La₃Co₂Zn₂ (space group C2/m, monoclinic)
functional: DFT-PBEsol
volume: 22.1 Å³ per atom

LaTeSe₂O (space group P4/nmm, tetragonal), biaxially strained by +0.75% in the (001) plane
functional: MACE-MPA-0 (machine-learned potential)
volume: 24.3 Å³ per atom

Cr₇Ge (space group Pm-3, cubic)
functional: PET-OMat-S (machine-learned potential)
volume: 11.8 Å³ per atom

Sr₂GaSiP (space group P2₁/m, monoclinic)
functional: PET-OMat-S (machine-learned potential)
volume: 28.5 Å³ per atom

LaPtGeN (space group P4/nmm)
functional: DFT-r2SCAN
volume: 17.6 Å³ per atom

TaLi₅Zn₄ (space group P4/mmm, tetragonal)
functional: DFT-r2SCAN
volume: 15.2 Å³ per atom

C₇H₅F₂NO (space group P2₁, monoclinic)
functional: r²SCAN+D3(BJ)
volume: 9.8 Å³ per atom
observed: volume = 10.34 Å³/atom (123 K, diffraction)

HfMnSb (space group P4/nmm)
functional: MACE-MPA-0 (machine-learned potential)
volume: 19.0 Å³ per atom

Sn₂BO₃Br (space group P321, trigonal)
functional: DFT-PBEsol
volume: 18.9 Å³ per atom

MgHg₂ZnTe₄ (space group P-4m2, tetragonal), uniaxial strain ∥ [001]: -1%
functional: DFT-r2SCAN
volume: 33.1 Å³ per atom

NbAgGe₂ (space group P4/nmm, tetragonal)
functional: LAK
volume: 17.7 Å³ per atom

La₂Fe₂CoPtB₄ (space group C222, orthorhombic)
functional: DFT-PBEsol
volume: 13.7 Å³ per atom

InAlCl₆ (space group C2, monoclinic)
functional: PET-OMat-S+D3(BJ) (machine-learned potential)
volume: 24.6 Å³ per atom

CdCuZn₂O₄ (space group P2/m, monoclinic), at 8 GPa
functional: DFT-r2SCAN
volume: 10.2 Å³ per atom

Zr8NiPdGa2 (space group P422)
functional: DFT-PBEsol
volume: 19.2 Å³ per atom

Sc₂Si₄O₁₁ (space group P-1, triclinic), at 1.5 GPa
functional: PET-MAD-S 1.6+D3(BJ) (machine-learned potential)
volume: 13.9 Å³ per atom

NbMn₃Pd₁₂ (space group P4/mmm, tetragonal)
functional: SevenNet-0 (machine-learned potential)
volume: 15.4 Å³ per atom

InHBr2 (space group I4/mcm)
functional: DFT (LDA)
remark: doubtful: it relaxed to a cell whose proportions differ from the given one's by over 8%
volume: 23.8 Å³ per atom

Rh (space group Fm-3m, cubic), uniaxial strain ∥ [110]: -1%
functional: DFT-r2SCAN
volume: 13.6 Å³ per atom
observed: unstrained Rh (Fm-3m): volume = 13.75 Å³/atom (diffraction)

Re₃Al₅ (space group Cmmm, orthorhombic)
functional: DFT-PBEsol
volume: 14.3 Å³ per atom

CuNiS₂ (space group P6₃/mmc, hexagonal)
functional: WC
volume: 15.9 Å³ per atom

MgCd₂Sn₂Se₅ (space group R-3m, rhombohedral)
functional: mBEEF
volume: 24.3 Å³ per atom

CsCrTe2 (space group R3m), -1% biaxial strain in the (0001) plane
functional: DFT-r2SCAN
volume: 32.5 Å³ per atom

ramsdellite-type TiO₂, uniaxial strain ∥ [001]: -2.4%
functional: DFT-r2SCAN
remark: doubtful: the cell may not be fully relaxed
volume: 11.3 Å³ per atom
observed: unstrained TiO2 (Pnma): volume = 11.43 Å³/atom (diffraction)